At the HSE06@PBE level, Hf2N2O (C2/m, monoclinic) (+2% biaxial strain in the (001) plane) shows a calculated minimum direct band gap of 3.563 eV.

At the PBEsol+DMFT level, Cu2MnGeS4 (I-42m, tetragonal) (+2% biaxial strain in the (001) plane, other dimensions held) shows a maximum long-time d-shell magnetic moment in the paramagnetic phase of 4.787 Bohr magnetons and a largest instantaneous d-electron local moment of 4.810 Bohr magnetons.

According to optB88-vdW, Co2NiMoO6 (R3, rhombohedral) has a volume of 10 Å³ per atom.

At the PBEsol level, NbCr3C4 (Pm-3m, cubic) (-3% biaxial strain in the (001) plane) shows a mass per unit volume of 7.078 g/cm3, an average nearest-neighbor distance of 2.029 Å, a shortest bond length from Cr to its first coordination sphere of 2.029 Å, a largest Cr–ligand distance in the first coordination shell of 2.116 Å and a strain perpendicular to the (001) plane of 1.168 %.

According to PBEsol, RhGeS (P21/c, monoclinic) has a volume of 16 Å³ per atom.

According to LAK, TaW7 (P4/mmm, tetragonal) has a mean density of states in a window of roughly ±0.2 eV centred on E_F of 0.300 states/eV per atom.

According to PBEsol+DMFT, Y2IrCo (P4/mmm, tetragonal) has a calculated VBM–CBM gap of 0.0 eV.

According to HSE06, FrKAlAgCl6 (F-43m, cubic) has a volume of 27 Å³ per atom.

At the r2SCAN level, LaPdInGa2 (Imm2, orthorhombic) shows a mass per unit volume of 7.660 g/cm3, an average nearest-neighbor distance of 2.672 Å, a lattice parameter a of 4.377 Å, a lattice constant b of 4.488 Å and an average Pd-site bond length (5 nearest neighbors) of 2.566 Å.

At the HSE06 level, Mg4HgPbSe4Te2 (Cm) shows a volume of 31 Å³ per atom.

At the r2SCAN level, TiW2Al6 (C222, orthorhombic) (at 9 GPa) shows a lattice parameter a of 4.787 Å, a lattice constant b of 8.266 Å, a unit-cell edge length c of 6.706 Å, a mass per unit volume of 7.226 g/cm3, an average nearest-neighbor distance of 2.587 Å and a shortest bond length from Ti to its first coordination sphere of 2.665 Å.

According to revTPSS, rock-salt HfN (Fm-3m) has a volume of 11 Å³ per atom. In the lab, it shows a volume of 11.53 Å³/atom (diffraction).

According to r²SCAN+D3(BJ), Ti3Se4Te2 (C2/m, monoclinic) has a mean density of states in a window of roughly ±0.2 eV centred on E_F of 0.308 states/eV per atom.

According to PBEsol, Ba4ZnAg2Al (C2, monoclinic) has a volume of 34 Å³ per atom.

At the r2SCAN level, SO2 (sulfur dioxide) (Aea2, orthorhombic) (at 1.5 GPa) shows a harmonic average of the effective mass of holes over crystal directions of 1.761 m₀.

According to r2SCAN, ZrNiSi2 (Cmcm) has a calculated VBM–CBM gap of 0.0 eV.

At the PET-OMat-S (machine-learned potential) level, Pd2Ni3B2 (C2/m) (remark: without LO-TO splitting) shows an ω_max(Γ) of 537 cm⁻¹.

According to PBEsol, V2PdAu (P4/mmm, tetragonal) (on the lattice of V2PdCu) has a calculated VBM–CBM gap of 0.0 eV.

At the PET-OMat-S (machine-learned potential) level, HfTaNbWC4 (Cm, monoclinic) shows a volume of 11 Å³ per atom.

At the PBEsol level, In8N7Sb (P-4m2, tetragonal) shows a volume of 17 Å³ per atom.

According to r2SCAN, Pd2F5 (C2/c) has a calculated VBM–CBM gap of 0.0 eV.

According to RPA@r²SCAN, ZrNi2In3 (P6/mmm, hexagonal) has a heat of formation of -0.1 eV atom⁻¹.

According to r2SCAN, AgSn2Sb (Imma, orthorhombic) has a volume of 26 Å³ per atom.

At the rev-vdW-DF2 level, B2S2O9 (C2) (at 3 GPa) shows a volume of 10 Å³ per atom.

According to PBEsol, Sc4RhCu3 (P4/mmm, tetragonal) has a mean density of states in a window of roughly ±0.2 eV centred on E_F of 0.735 states/eV per atom, an arithmetic mean of the Voigt and Reuss shear moduli of 40.87 GPa, an E_Hill of 109.0 GPa, an elastic tensor component C11 of 145.5 GPa, an elastic tensor component C12 of 96.45 GPa and an elastic tensor component C13 of 86.44 GPa.

At the vdW-DF-cx level, Cs4Ag2AsBi (Amm2, orthorhombic) shows a harmonic average of the effective mass of holes over crystal directions of 1.265 m₀.

According to r²SCAN+D3(BJ), LaZnGeI (R-3m, rhombohedral) (+3.6% biaxial strain in the (0001) plane) has a volume of 30 Å³ per atom.

At the PBEsol+DMFT level, AuNbS3 (P21/m) shows a maximum long-time d-shell magnetic moment in the paramagnetic phase of 0.000 Bohr magnetons and a largest instantaneous d-electron local moment of 1.634 Bohr magnetons.

At the PBEsol level, InB3SbAs3 (P1, triclinic) shows a heat of formation of 0.3 eV atom⁻¹.

At the MGGAC level, W2MoS6 (P-6m2) shows a calculated VBM–CBM gap of 1.0 eV.

According to r²SCAN+D3(BJ), Zn2GeO4 (zinc germanate) (R-3, rhombohedral) (-1% uniaxial strain along [0001]) has an E_strained − E_unstrained of 0.689 meV/atom and a uniaxial normal stress (compression negative) of -1.675 GPa.

At the MACE-MPA-0 (machine-learned potential) level, TaCrIr6 (P4/mmm, tetragonal) shows a bulk modulus B_0 of 354 GPa.